Computed values

formula; space group; method; net magnetic moment [μB/atom]; experiment
Co2Nb4O13; P-1; r²SCAN+U; 0.00; -
KNaThF6; P-3; r²SCAN+rVV10; 0.00; -
LiBeBN2; Cmme; r²SCAN+rVV10; 0.00; -
TlBrO3; R3m; rev-vdW-DF2; 0.00; -
orthorhombic BiMnO3; -; r²SCAN+U; 0.80; BiMnO3 (monoclinic distorted perovskite, C2/c): saturation moment per atom 0.72 μB (ceramic, 5 K, magnetometry)
K2Fe2O5; C2/m; DFT (r2SCAN); 0.00; -
NiMnN; P4/mmm; r²SCAN+rVV10; 0.00; -
SrCuOCl2; C2/c; DFT (r2SCAN); 0.00; -